With r2SCAN+D3(BJ), we obtain for Be in No. 194 a mean density of states in a window of roughly ±0.2 eV centred on E_F of 0.055 states/eV per atom, a G_VRH of 174.3 GPa, an aggregate Young's modulus Y (VRH) of 361.0 GPa, a C11 of 344.6 GPa, a C12 of 29.98 GPa and a C13 of 0.58 GPa. In experiments on it, the shear modulus is 140 GPa (293 K), the Young's modulus is 290 GPa (hcp), the C11 is 292.3 GPa (hcp, single crystal, 298 K), the C12 is 27.6 GPa (hexagonal, single crystal, 75 K) and the C13 is 14 GPa (single crystal, 300 K).
Calculations on WRuO4 in No. 65 ((010) biaxial strain, ε = +2%) with DFT-PBEsol yield a mean density of states in a window of roughly ±0.2 eV centred on E_F of 0.487 states/eV per atom, an E_strained − E_unstrained of 16.72 meV atom⁻¹ and a mean in-plane stress (negative in compression) of 12.23 GPa.